MACE-MPA-0 (machine-learned potential) gives Pd4Te7Se [R3] a shear modulus (Hill average) of 22.33 GPa, a Young's modulus (Hill average) of 59.26 GPa, a highest zone-centre vibration of the computed cell of 142.9 cm⁻¹, an energy of mixing from PdSe2 and PdTe2 in the Pa-3 structure of 1.953 meV/atom, a Poisson's ratio (Hill average) of 0.327 and a longitudinal speed of sound in a polycrystal of 3.315 km/s.
r²SCAN gives orthorhombic NaLiCr<sub>2</sub>F<sub>8</sub> [Immm] (remark: doubtful) a hole mass (harmonic mean over directions) of 5.836 m_e.
PBE+D3(BJ) predicts that a 2D form of trigonal CaH<sub>2</sub>O<sub>2</sub> [P-3m1] (3 ML) has a cleavage energy of 0.5 J/m2.
GGA-PBE gives cubic NbCo<sub>2</sub> [Fd-3m] a density of states within about 0.4 eV of the Fermi level of 1.504 states/eV per atom.
rev-vdW-DF2 gives a sheet of Bi2SeTe2 [R3m] (1 layer) a mean distance to the nearest neighbour of 3.033 Å, a height between the outermost atoms of 7.470 Å and a lattice constant a of 4.307 Å.
PBE+D3(BJ) gives a 2D form of monoclinic VSnS<sub>4</sub> [P2/m] (1L nanosheet) (remark: doubtful: the cell's symmetry or starting geometry may have kept it from a lower structure) a mean distance to the nearest neighbour of 2.415 Å and a height between the outermost atoms of 2.896 Å.
HSE gives a 2D form of orthorhombic GeSe (2 ML) a computed band gap of 1.5 eV. In the lab, GeSe (Pnma) shows a band gap of 1.26 eV (nanostructure, 4 layers, diffuse reflectance).
GGA-PBE gives neutral H<sub>i</sub> in rhombohedral Al<sub>2</sub>AsSb [R3m] (28-site supercell, all Δμ = 0 relative to the elemental phases) (remark: doubtful: it includes the strain energy of another functional's geometry) a formation energy of 1.1 eV.